DFT-HSE06 gives TiV3In2B2 [P3m1] a formation energy per atom of -0.37 eV per atom.
DFT-r2SCAN gives manganese aluminum [P4/mmm] (moments aligned ↑↑↓) a net magnetization of 0.37 μ_B/atom.
rVV10 gives HfZr2S2Se4 [P3m1] (-1.5% isotropic strain within the (0001) plane) (remark: doubtful: the gap is so narrow that the bands may be crossed or inverted) a calculated minimum direct band gap of 0.835 eV.
SCAN0 gives MgCd2Zn3S6 [P3m1] (+2% biaxial strain in the (11-20) plane) a calculated minimum direct band gap of 3.263 eV.
DFT-HSE06 predicts that rock-salt titanium(II) oxide (remark: doubtful: it includes the strain energy of another functional's geometry) has a relative energy vs. the P-62m polymorph of 394.0 meV/atom.
In the lab, unstrained Cr2N (P-31m) shows a volume of 9.97 Å³/atom (diffraction). PET-OMat-S (machine-learned potential) gives β-Cr2N [P-31m] (+1% uniaxial strain along [1-100]) a volume of 9.6 Å3/atom.
PET-OMat-S (machine-learned potential) predicts that Ti8Fe6IrPt [I4/mmm] has a formation energy per atom of -0.51 eV per atom.
rSCAN predicts that CrPbF6 [R-3m] (remark: doubtful: it includes the strain energy of another functional's geometry) has a formation energy per atom of -2.71 eV per atom.
DFT-r2SCAN predicts that TiCr2CdO6 [R3] has a single-crystal elastic constant C33 of 268.9 GPa, a single-crystal elastic constant C44 of 89.36 GPa, a max. atomic spin moment m_s of 2.599 μ_B, a ν (Hill average) of 0.314, a polycrystalline longitudinal sound velocity of 7.511 km s⁻¹ and an isotropic aggregate V_S of 3.915 km s⁻¹.
DFT-HSE06 predicts that Cu2HgGeSeTe3 [Cm] (remark: doubtful) has a calculated minimum direct band gap of 0.386 eV.
PBEsol+DMFT predicts that CoIr3 [I4/mmm] has a largest screened d-shell local moment in the paramagnetic phase of 0.487 μ_B, a maximum instantaneous local moment of a d shell of 1.563 μ_B and an effective mass enhancement of 1.341.
GFN1-xTB (tight binding) predicts that Si5Ge4Sn [Imm2] (-1.2% uniaxial strain along [001]) has a strain energy of 0.753 meV/atom and a uniaxial stress σ (positive in tension) of -0.820 GPa.
r²SCAN+rVV10 gives CuPbSrO2F2 [Cmcm] a formation energy per atom of -2.27 eV per atom.
HSE06+D3 gives C12H8AgN5O3 [C2] an a of 27.03 Å, a lattice parameter b of 6.456 Å, a lattice constant c of 3.733 Å, a density ρ of 1.931 g/cm³, a mean nearest-neighbor separation of 1.193 Å and an angle β between the conventional lattice vectors a and c of 93.37 deg.
vdW-DF-C09 predicts that Hf2CoAl3 [Cmmm] has a DOS within ~0.2 eV of E_F of 0.739 states/eV per atom.
r²SCAN+D4 predicts that silver thioaluminate [Amm2] has a median optical transition energy of 6.229 eV.
DFT-HSE06 predicts that CsKPdSi2 [P3m1] (on the lattice of CsRbPdSi2) has an effective mass of electrons of 0.36 mₑ.
Experimentally, C7BrF4N (Pna21) has a volume of 14.34 Å³/atom (180 K, diffraction). r²SCAN+D3(BJ) gives C7BrF4N [Pna2_1] a volume of 13.9 Å3/atom.
DFT-r2SCAN gives Zn4Sr3Si2 [C2/m] an a of 11.71 Å, a lattice parameter b of 4.313 Å, a lattice constant c of 8.779 Å, a density ρ of 4.428 g/cm³, a mean nearest-neighbor separation of 2.750 Å and an angle β between the conventional lattice vectors a and c of 100.9 deg.
rev-vdW-DF2 gives VHfS2Se2 [P-3m1] a formation energy per atom of -1.19 eV per atom.
HSEsol+SOC gives AgMg3Nb6 [Amm2] (in the unit cell of Nb6AgHg3) a calculated bandgap of 0.00 eV.
DFT-PBEsol predicts that Be2Sn2P3Bi [C2] has a formation energy per atom of -0.08 eV per atom.
DFT-r2SCAN predicts that AlIn5P3Sb3 [P3m1] has a single-crystal elastic constant C44 of 24.42 GPa, a ν (Hill average) of 0.286, a theoretical Vickers hardness (H_v, empirical model) of 4.154 GPa, a polycrystalline longitudinal sound velocity of 4.285 km s⁻¹, an isotropic aggregate V_S of 2.347 km s⁻¹ and a Debye characteristic temperature from elastic data of 252.6 K.
HISS predicts that Co6IrCu2Ru6 [Cm] ([001] axis strained uniaxially by -1.6%) (remark: not the ground state) has a calculated bandgap of 0.00 eV.
MS1 predicts that Al4NiRh3 [P4/mmm] has a volume of 12.9 Å3/atom.
DFT-r2SCAN gives BaCaMn4P4 [Pm] (remark: doubtful) a formation energy per atom of -0.74 eV per atom.
Measurements on unstrained PbO (P4/nmm) find a smallest direct gap of 2.84 eV (300 K, optical absorption). rev-vdW-DF2 predicts that beta-plumbous oxide [Pbcm] ([010] axis strained uniaxially by +1%) has a calculated minimum direct band gap of 2.225 eV.
PBEsol+DMFT gives Al5Co6Ta [Cmmm] a largest screened d-shell local moment in the paramagnetic phase of 0.284 μ_B, a maximum instantaneous local moment of a d shell of 1.379 μ_B and an effective mass enhancement of 1.536.
DFT-r2SCAN predicts that Cr2GaC MAX phase [P63/mmc] (-2% biaxial strain in the (0001) plane) has a DOS within ~0.2 eV of E_F of 0.659 states/eV per atom, a strain energy of 10.31 meV/atom and an avg. in-plane stress (+ = tension) of -7.857 GPa.
DFT (LDA) gives Rb3TaTe4 [I-43m] (+1.2% biaxial strain in the (001) plane) a calculated bandgap of 1.29 eV.
DFT-r2SCAN predicts that InNi2La [Pmma] has a DOS within ~0.2 eV of E_F of 0.547 states/eV per atom.
vdW-DF2 gives Bi4Cu2Mg2Ba3 [P-3m1] a calculated bandgap of 0.00 eV.